At the HSE level, Sr2In in P-62m, #189 (remark: without LO-TO splitting) shows a highest phonon wavenumber at q = 0 (without LO–TO splitting) of 119 cm⁻¹.
According to GGA-PBEsol, Mg4PbSiO8 in P3m1, #156 has a median optical transition energy of 8.304 eV.
At the r²SCAN level, MoSn2O6 in P42/mnm, #136 shows a heat of formation of -1.92 eV atom⁻¹.
According to SCAN+rVV10, La2PdPtGa2N2 in P21/m, #11 (remark: doubtful: it includes the strain energy of another functional's geometry) has a heat of formation of -1.19 eV atom⁻¹.
According to optB88-vdW, ordered TiP0.5Sb0.5 in P63/mmc, #194 (-1% [11-20] uniaxial strain) has a volume of 18.3 Å3/atom.
At the MS1 level, W3Mo5 in Imm2 shows a density of states within about 0.2 eV of the Fermi energy of 0.505 states/eV per atom.
According to r²SCAN, Sr2CaIrS6 in P21/c, #14 has a volume of 22.7 Å3/atom.
At the GGA-PBEsol level, PbHgTe2 in C2/m, #12 (under biaxial strain of -2.4% in the (010) plane) shows a calculated band gap E_g of 0.00 eV.
According to GGA-PBEsol, FePd (iron palladium) in Pm-3m, #221 (remark: not the ground state) has a cell parameter a of 3.002 Å, a mass density of 9.958 g/cm^3, an average nearest-neighbour interatomic distance of 2.600 Å and a minimum distance from Pd to any other atom of 2.600 Å.
At the r²SCAN level, Pb2Sn2STe3 in P4/mmm, #123 shows a heat of formation of -0.37 eV atom⁻¹.
According to GGA-PBEsol, NbWFe2Co8 in P-4m2, #115 (under biaxial strain of +0.75% in the (100) plane) has a calculated band gap E_g of 0.00 eV.
At the r²SCAN level, BaCa3S4 in P4/mmm shows a heat of formation of -2.37 eV atom⁻¹.
At the HISS level, Mn2ZnGa in I4/mmm, #139 shows a calculated band gap E_g of 0.00 eV.
At the BEEF-vdW level, NaPbRhH6 in F-43m, #216 shows a volume of 11.7 Å3/atom.
At the GGA-PBEsol level, PbHfSe3 in Amm2, #38 (remark: without LO-TO splitting) shows a highest phonon wavenumber at q = 0 (without LO–TO splitting) of 220 cm⁻¹.
At the rev-vdW-DF2 level, TaW3S5Te3 in P3m1, #156 shows a volume of 20.9 Å3/atom.
According to GGA-PBEsol, MnIr3Al2 in P-3m1, #164 (pressure: 15 GPa) has a calculated band gap E_g of 0.00 eV.
At the r²SCAN+D3(BJ)-ATM level, In4SnTe4 in Pa-3, #205 (remark: without LO-TO splitting) shows a highest phonon wavenumber at q = 0 (without LO–TO splitting) of 190 cm⁻¹.
According to rev-vdW-DF2, MnFeS2 in P-4m2, #115 (under biaxial strain of -1% in the (001) plane) (remark: not the ground state; doubtful) has a density of states within about 0.2 eV of the Fermi energy of 0.710 states/eV per atom, an average Fermi velocity of 1.617 10⁵ m/s, a near-E_F spin polarization of -39.00 %, a largest on-site spin moment of 2.447 μB, a magnetocrystalline anisotropy K per atom (K > 0 for an easy axis) of -0.021 meV/atom and a uniaxial magnetocrystalline anisotropy constant K_u (positive for easy axis) of -0.197 MJ/m³.
According to HLE17, Ti2InN in R3m (-3% biaxial strain in the (11-20) plane) has a density of states within about 0.2 eV of the Fermi energy of 0.635 states/eV per atom and an average Fermi velocity of 2.316 10⁵ m/s.
At the r²SCAN level, CePt2Al2 in P4/nmm (remark: doubtful) shows a density of states within about 0.2 eV of the Fermi energy of 1.233 states/eV per atom.
According to r²SCAN+rVV10, LiSbS in P21/m has a heat of formation of -0.87 eV atom⁻¹.
At the HSE level, MgC2 (magnesium acetylide) in P42/mnm, #136 (+1.5% biaxial (110) strain at constant perpendicular cell length) shows a calculated minimum direct band gap of 4.120 eV, a strain energy of 3.410 meV/atom and an average in-plane normal stress (+ tensile, − compressive) of 2.882 GPa.
At the MACE-MPA-0+D3(BJ) (machine-learned potential) level, CaZnPH in R-3m, #166 shows a G_VRH of 49.75 GPa, a Young's modulus (Voigt–Reuss–Hill average) of 119.3 GPa, a second-order elastic constant C11 of 135.7 GPa, a second-order elastic constant C12 of 42.99 GPa, a second-order elastic constant C13 of 28.57 GPa and a second-order elastic constant C33 of 125.7 GPa.
At the MACE-MPA-0 (machine-learned potential) level, CoPtFe5 in R3m, #160 shows a lowest zone-centre optic mode frequency (negative when imaginary) of 31.85 cm⁻¹.
At the MS1 level, Na2ZrSeO6 in R-3, #148 (under biaxial strain of +2% in the (0001) plane) shows a strain energy of 6.235 meV/atom and an average in-plane normal stress (+ tensile, − compressive) of 5.561 GPa.
According to PET-OMat-S (machine-learned potential), Nb3WAl2C2 in P3m1, #156 (remark: without LO-TO splitting) has a highest phonon wavenumber at q = 0 (without LO–TO splitting) of 627 cm⁻¹.
According to DFT-LDA, Cu5Fe in Cmmm, #65 has a density of states within about 0.2 eV of the Fermi energy of 0.832 states/eV per atom, a near-E_F spin polarization of -67.16 % and a largest on-site spin moment of 2.617 μB.
According to r²SCAN, NiO (nickel oxide) in R3m, #160 has an average nearest-neighbour interatomic distance of 1.922 Å, a cell parameter a of 3.050 Å and an average distance from the Ni site to its 4 nearest neighbors of 1.938 Å.
According to revPBE0, PbCO3 (lead carbonate) in Pmmn, #59 has a calculated minimum direct band gap of 6.017 eV. In experiments on PbCO3 (Pnma), the band gap is 4.4 eV.
At the vdW-DF2 level, Co4N in Pm-3m (at 16 GPa) shows a density of states within about 0.2 eV of the Fermi energy of 1.430 states/eV per atom, a near-E_F spin polarization of -76.85 % and a largest on-site spin moment of 1.879 μB. In experiments on Co4N (Pm-3m), the ordered moment is 1.48 μB (film, for Co, 300 K, XMCD).
At the GGA-PBEsol level, CrFe2Ni5 in I4/mmm, #139 (under biaxial strain of -3% in the (001) plane) (remark: doubtful) shows a volume of 10.4 Å3/atom.